Simulation summary

## cubic perovskite lead metastannate
GGA-PBEsol results
unit-cell parameter a: 4.075 angstrom
theoretical density: 9.173 g/cc
mean nearest-neighbor separation: 2.207 angstrom
average distance from Pb to its 12 nearest neighbors: 2.882 angstrom
expt.: PbSnO3 (phase not stated): density 8.1 g/cm³

## Fe2CoNi (space group P4/mmm), Au substituting for Co, 12.5% Au
GGA-PBEsol results
unit-cell parameter a: 3.557 angstrom
cell parameter along the c axis: 3.478 angstrom
⟨d⟩ from the doped site to its 12 NNs: 2.567 angstrom
per-atom volume change ΔV/V$_0$: 2.358 %

## MgS (magnesium sulfide), slab model of the (001) surface, thickness: approx. 10 Å
GGA-PBEsol results
unit-cell parameter a: 3.662 angstrom
mean nearest-neighbor separation: 2.547 angstrom
thickness between the outermost atoms: 7.933 angstrom

## CsPt$_2$Se$_3$ (space group R$\bar{3}$m, rhombohedral), substitutional P on the Se site, 1 out of 12
LDA results
unit-cell parameter a: 7.400 angstrom
cell parameter along the c axis: 20.41 angstrom
⟨d⟩ from the doped site to its 3 NNs: 2.292 angstrom
per-atom volume change ΔV/V$_0$: -0.179 %

## MgZn$_5$S$_4$Te$_2$ (space group P3m1, trigonal)
GGA-PBEsol results
unit-cell parameter a: 3.969 angstrom
cell parameter along the c axis: 19.86 angstrom

## PdTe2 (space group Pa-3)
GGA-PBE results
unit-cell parameter a: 6.690 angstrom
theoretical density: 8.023 g/cc
mean nearest-neighbor separation: 2.766 angstrom
closest atom–atom distance: 2.766 angstrom
expt.: PdTe2 (CdI2 type, P-3m1): density 8.29 g/cm³ (polycrystal)

## MnP (manganese phosphide), slab model of the (100) surface, thickness: approx. 8 Å
LDA results
unit-cell parameter a: 2.889 angstrom
unit-cell parameter b: 5.786 angstrom
mean nearest-neighbor separation: 2.220 angstrom
thickness between the outermost atoms: 6.976 angstrom

## rutile zinc fluoride (space group P4$_2$/mnm, tetragonal), substitutional Hg on the Zn site, 1 out of 16
r²SCAN results
unit-cell parameter a: 4.739 angstrom
cell parameter along the c axis: 3.160 angstrom
⟨d⟩ from the doped site to its 6 NNs: 2.261 angstrom
per-atom volume change ΔV/V$_0$: 2.525 %

## Ga$_2$BP$_3$ (space group Pm, monoclinic), substitutional Ge on the Ga site (site 4 of 4), 1 out of 8
GGA-PBE results
unit-cell parameter a: 6.381 angstrom
unit-cell parameter b: 3.687 angstrom
cell parameter along the c axis: 8.898 angstrom
⟨d⟩ from the doped site to its 4 NNs: 2.331 angstrom
per-atom volume change ΔV/V$_0$: -0.223 %

## willemite-II Si3N4 (space group I-43d), Sb substituting for Si, 16.7% Sb
GGA-PBE results
unit-cell parameter a: 6.732 angstrom
⟨d⟩ from the doped site to its 4 NNs: 2.056 angstrom
per-atom volume change ΔV/V$_0$: 11.64 %

## 6H-silicon carbide, substitutional N on the C site (site 3 of 3), doped with 4.17% nitrogen
GGA-PBEsol results
unit-cell parameter a: 3.077 angstrom
cell parameter along the c axis: 15.08 angstrom
⟨d⟩ from the doped site to its 4 NNs: 1.915 angstrom
per-atom volume change ΔV/V$_0$: -0.448 %

## CaAl$_2$Si$_2$ (space group P$\bar{3}$m1, trigonal)
GGA-PBEsol results
unit-cell parameter a: 4.135 angstrom
cell parameter along the c axis: 6.987 angstrom
expt.: a = 4.137, c = 7.131 Å (trigonal CaAl2Si2-type, 298 K, single crystal X-ray diffraction)